First-principles data

DFT-r2SCAN gives CuFr₄Br₃ [Cmmm] a mean electron effective mass of 0.55 m_e.
DFT-HSE06 gives CuCo₂Ti₃ [P4/mmm] a volume of 13.2 Å³/atom.
DFT-PBEsol predicts that InGa3Al4N8 [P3m1] (at 12 GPa) has a mean electron effective mass of 0.35 m_e.
DFT-r2SCAN gives LiS [F-43m] a density of states within about 0.2 eV of the Fermi level of 1.464 states/eV per atom, a mean Fermi velocity of 2.751 10⁵ m/s and an energy relative to the P63/mmc structure of 716.4 meV/atom.
PET-MAD-S 1.6 (machine-learned potential) predicts that a sheet of CdBr₂ has a formation energy of -1.16 eV/atom.
MACE-MPA-0 (machine-learned potential) predicts that W₈Mo [I4/mmm] has a bulk modulus of 361 GPa.
DFT-PBEsol gives Al₉Cu₄Pt₂ [P3̄m1] a formation energy of -0.46 eV/atom.
DFT-PBEsol predicts that AuAlB₄ [P6/mmm] (remark: without LO-TO splitting) has a highest zone-center phonon frequency of 925 cm-1.
DFT-PBEsol predicts that Sn₂Co₃Nb₂ [R3m] has a formation energy of -0.22 eV/atom.
DFT-HSE06 gives AlGa₄CuTe₈ [P4̄2m] (+3% [001] uniaxial strain, lateral dimensions fixed) a computed smallest direct gap of 1.045 eV and a median energy of the optical transitions of 4.753 eV.
PBEsol+DMFT predicts that ordered TiS₀.₄Se₀.₈Te₀.₈ [P3m1] has a largest lasting moment of a d shell in the paramagnet of 0.139 μB, a largest instantaneous moment of a d shell of 1.566 μB and a mass enhancement of the quasiparticles of 1.137.
WC predicts that ZnCoRhTa [F4̄3m] has a formation energy of -0.36 eV/atom.
DFT-r2SCAN gives Sn₆Se₅Te [P3̄m1] a formation energy of -0.38 eV/atom.
DFT-r2SCAN predicts that LiS8 [Cm] (at 4.5 GPa) has a volume of 19.1 Å³/atom.
PET-OMat-S (machine-learned potential) gives InPS₃ [Immm] (remark: without LO-TO splitting) a highest zone-center phonon frequency of 617 cm-1.
DFT (LDA) predicts that ScZrBi [I4/mmm] (-1.5% biaxial strain in the (110) plane) has a density of states within about 0.2 eV of the Fermi level of 1.087 states/eV per atom.
PET-OMat-S (machine-learned potential) predicts that Sc₂Ba₂O₅ [P4/mmm] (at 9 GPa) has a volume of 15.0 Å³/atom.
HISS gives CrMo₆Ti [Cmmm] a computed band gap of 0.00 eV.
r²SCAN+rVV10 gives C₁₂H₁₂CrO₆ [R3] a volume of 9.5 Å³/atom. When it is measured, the volume is 10.30 Å³/atom (293 K, diffraction).
MACE-MPA-0 (machine-learned potential) gives GaMn₂S₄ [Fd3̄m] (remark: not the ground state) a bulk modulus of 64 GPa.
DFT-PBEsol gives SrRaSTe [R3m] (remark: without LO-TO splitting) a highest zone-center phonon frequency of 175 cm-1.
PET-MAD-S 1.6 (machine-learned potential) gives Cd₄BeMgS₆ [Cm] a shear modulus (Hill average) of 21.42 GPa, a Young's modulus (Hill average) of 57.92 GPa, a Poisson's ratio (Hill average) of 0.352, a longitudinal speed of sound in a polycrystal of 4.761 km/s, a transverse speed of sound in a polycrystal of 2.276 km/s and an elastic Debye temperature of 269.6 K.
HSE03 predicts that CrV [Imma] has a transverse speed of sound in a polycrystal of 3.558 km/s and an elastic Debye temperature of 519.1 K.
DFT (LDA) predicts that rutile GeO₂ has a volume of 9.4 Å³/atom. As measured, it has a volume of 9.26 Å³/atom (diffraction).